C4H10N2O4 (P21/c): calculated and measured properties

Volume
- calculated, HSE06+D3(BJ): 8.455 Å³/atom
- calculated, r²SCAN+D3(BJ): 8.146 Å³/atom
- calculated, rVV10: 8.371 Å³/atom
- lab: 7.73 Å³/atom (301 K, diffraction)

Formation energy
- calculated, HSE06+D3(BJ): -0.647 eV/atom
- calculated, r²SCAN+D3(BJ): -0.654 eV/atom
- calculated, rVV10: -0.66 eV/atom
- lab: -528.4 kJ/mol for C2H5NO2, or -0.5476 eV/atom (formation enthalpy, 298.15 K, Active Thermochemical Tables evaluation)